First-principles data

Sr4ZnO5 (space group I4)
functional: HSE06 hybrid DFT
calculated lowest direct bandgap: 4.145 eV

N (space group R$\bar{3}$c), at 0.5 GPa
functional: HSE06+D3
remark: doubtful: the pseudopotential, basis or grid may have caused an error
calculated lowest direct bandgap: 9.334 eV
experiment: N2 (Pa-3): optical gap = 8.5 eV (film, 6 K, VUV absorption)

beta-GaS (space group P63/mmc), +2.25% shear strain between [11-20] and [1-100]
functional: r2SCAN+rVV10
calculated lowest direct bandgap: 2.233 eV
experiment: unstrained GaS (P63/mmc): smallest direct gap = 3.05 eV

Ga$_{2}$AlB$_{3}$N$_{6}$ (space group P$\bar{6}$2m)
functional: HSE06+D3
calculated lowest direct bandgap: 3.332 eV

MgCd$_{2}$Cl$_{6}$ (space group C2/m)
functional: HSE06 hybrid DFT
calculated lowest direct bandgap: 5.332 eV
reciprocal of the direction-averaged inverse hole effective mass: 1.559 m_0

BaSrBi$_{4}$O$_{12}$ (space group C2/m), -1.6% biaxial strain in the (001) plane
functional: mBJ
calculated lowest direct bandgap: 2.574 eV

Pb$_{3}$ZnS$_{4}$ (space group Pmm2)
functional: HSE06 hybrid DFT
calculated lowest direct bandgap: 1.089 eV

CsNa2P (space group Fm-3m)
functional: DFT (PBEsol)
calculated lowest direct bandgap: 0.954 eV

scheelite-type YVO$_{4}$
functional: HSE06 hybrid DFT
calculated lowest direct bandgap: 4.488 eV
reciprocal of the direction-averaged inverse hole effective mass: 2.331 m_0
experiment: YVO4 (zircon, I41/amd): band gap = 3.8 eV (single crystal, optical absorption and reflectance)

Cd$_{2}$Zn$_{3}$S$_{3}$Se$_{2}$ (space group R3m)
functional: PBE0
calculated lowest direct bandgap: 2.972 eV

Bi$_{2}$Sb$_{4}$O$_{8}$BrCl (space group I4/mmm)
functional: AM05
calculated lowest direct bandgap: 1.284 eV

ScPb$_{2}$TaO$_{6}$ (space group P4/mbm)
functional: DFT (PBEsol)
calculated lowest direct bandgap: 1.685 eV

C4H10 (space group P21/c), at 4 GPa
functional: HISS
calculated lowest direct bandgap: 9.944 eV

SnPtSe4 (space group C2/m)
functional: M05-2X
calculated lowest direct bandgap: 3.649 eV

rhombohedral S (space group R-3), at 0.5 GPa
functional: r2SCAN+D3(BJ)
calculated lowest direct bandgap: 2.235 eV

CdBr$_{3}$ (space group C2)
functional: TASK
calculated lowest direct bandgap: 3.005 eV